ZnCuO2 (space group P4mm) / LDA (remark: doubtful: it relaxed to a cell whose proportions differ from the given one's by over 8%) / average volume per atom: 9.8 Å3/atom
anatase titanium(IV) oxide / MACE-MPA-0 (machine-learned potential) / average volume per atom: 11.8 Å3/atom [measured: volume = 12.01 Å³/atom (diffraction)]
Ir2PtNiSi4 (space group Pm) / AM05 / average volume per atom: 13.7 Å3/atom
PtAgCuAl (space group Pmmm), under biaxial strain of -1% in the (001) plane / EAM (force field) (remark: doubtful: it relaxed to a cell whose proportions differ from the given one's by over 8%) / average volume per atom: 14.5 Å3/atom
Nb4AlN5 (space group C2/m) / PET-OMat-S (machine-learned potential) / average volume per atom: 10.5 Å3/atom
LaZn2 (space group Imma), +1.6% biaxial strain in the (001) plane / PBEsol / average volume per atom: 21.3 Å3/atom [measured: unstrained LaZn2 (Imma): volume = 23.00 Å³/atom (diffraction)]
In2PAs (space group P-4m2), -2% biaxial strain in the (100) plane / LDA / average volume per atom: 25.5 Å3/atom
Ge3Sn2Te5 (space group C2/m) / PBEsol / average volume per atom: 27.9 Å3/atom
Pb2BiTaO6 (space group P4/mmm) / PBE / average volume per atom: 15.9 Å3/atom
HfZr3O8 (space group P-4m2), -2% axial strain in the [110] direction / PBEsol / average volume per atom: 10.9 Å3/atom
TiSi (titanium monosilicide) (space group Cmmm), under biaxial strain of +2.25% in the (001) plane / r2SCAN / average volume per atom: 14.8 Å3/atom
CsRbPb2I6 (space group P4/mmm) / PET-OMat-S+D3(BJ) (machine-learned potential) / average volume per atom: 49.7 Å3/atom
PbSnCSe (space group R3m) / rev-vdW-DF2 / average volume per atom: 25.9 Å3/atom
GaB5P6 (space group P31m) / PBEsol / average volume per atom: 12.7 Å3/atom
InAl2As3 (space group Imm2) / MACE-MPA-0+D3(BJ) (machine-learned potential) / average volume per atom: 24.4 Å3/atom
VW2 (space group Fmmm), under biaxial strain of -0.8% in the (001) plane / MACE-MPA-0 (machine-learned potential) / average volume per atom: 15.3 Å3/atom
Sc3AlO6 (space group R3) / PBEsol / average volume per atom: 10.7 Å3/atom
TlInSSe (space group P4/mmm), at 0.5 GPa / PBE / average volume per atom: 25.1 Å3/atom
TiCo (space group P-6m2) / PET-OMat-S (machine-learned potential) / average volume per atom: 13.4 Å3/atom
Ag3LiS2 (space group Ibam), -1.5% uniaxial strain along [100] / PBEsol / average volume per atom: 20.6 Å3/atom
L10 AuPd / PBE / average volume per atom: 16.6 Å3/atom
alpha-calcium difluoride, pressure: 2.5 GPa / PET-OMat-S (machine-learned potential) / average volume per atom: 13.6 Å3/atom [measured: CaF2 (Fm-3m) at ambient pressure: volume = 13.59 Å³/atom (298 K, diffraction)]
GeS2 (germanium disulphide) (space group P4_2/nmc) / LDA / average volume per atom: 20.7 Å3/atom [measured: GeS2 (I-42d): volume = 22.88 Å³/atom (diffraction)]
FeNiP (space group Pm), under biaxial strain of +2% in the (010) plane / PBE / average volume per atom: 11.2 Å3/atom
HgZnS2 (space group P6_3mc), pressure: 3 GPa / PET-MAD-S 1.6 (machine-learned potential) / average volume per atom: 21.7 Å3/atom
orthorhombic zinc monoarsenide, +1.2% axial strain in the [010] direction / PBE / average volume per atom: 20.2 Å3/atom [measured: unstrained ZnAs (Pbca): volume = 19.46 Å³/atom (100 K, diffraction)]
BaPbZr2O6 (space group Pm) / MACE-MPA-0 (machine-learned potential) / average volume per atom: 15.4 Å3/atom
Sr2MnO4 (space group I4/mmm), +1.6% biaxial strain in the (001) plane / PBE / average volume per atom: 13.4 Å3/atom [measured: unstrained Sr2MnO4 (I4/mmm): volume = 12.80 Å³/atom (diffraction)]
Ga2AlAs2Sb (space group Imm2), -0.75% axial strain in the [100] direction / PET-OMAD-S (machine-learned potential) / average volume per atom: 24.6 Å3/atom
Si3Ge7 (space group R3m) / rev-vdW-DF2 / average volume per atom: 22.9 Å3/atom
In6Ga2Te3Se5 (space group Pm) / PBE+D3(BJ) / average volume per atom: 30.3 Å3/atom
Pb3ZrTi2O9 (space group Pm), under biaxial strain of +1.6% in the (010) plane / PBE / average volume per atom: 14.7 Å3/atom